Simulation summary

Crystal, Symmetry, Case, Theory, Volume [Å³/atom], experiment
CrK3O8, "I-42m, No. 121", -, vdW-DF2, 15.0, "volume = 14.14 Å³/atom (173 K, diffraction)"
CuS, "P63mc, No. 186", -, TM, 16.9, "CuS (P63/mmc): volume = 16.82 Å³/atom (55 K, diffraction)"
Zr3PtS6Se2, "R-3m, No. 166", -, r2SCANh, 23.3, -
C10H8N2, P21/c, at 1.5 GPa, HSE06+D3, 9.4, "C10H8N2 (P21/c) at ambient pressure: volume = 10.67 Å³/atom (100 K, diffraction)"
Al8Ni2Nb, "Immm, No. 71", +1.5% biaxial strain in the (100) plane, DFT (PBEsol), 15.0, -
MgAs2O6, "P-31m, No. 162", -, HSE06 hybrid DFT, 9.9, -
Hf3IrPdIn3, P-6, -, DFT (PBEsol), 19.5, -
LiH3O2, "C2/m, No. 12", -0.75% biaxial strain in the (001) plane, r2SCAN+D3(BJ), 7.1, unstrained LiH3O2 (C2/m): volume = 7.59 Å³/atom (diffraction)
Co3MoW2, "Pmm2, No. 25", -, r2SCAN+rVV10, 12.9, -
CO2-III, -, -, r2SCAN+D4, 13.6, "CO2 (Pa-3): volume = 14.82 Å³/atom (150 K, diffraction)"
SnNi2Sr2Si3, "Cm, No. 8", +1.5% uniaxial strain along [100], HSE06 hybrid DFT, 19.8, -
Al5InNAs5, "Pmm2, No. 25", -, GFN1-xTB (tight binding), 20.2, -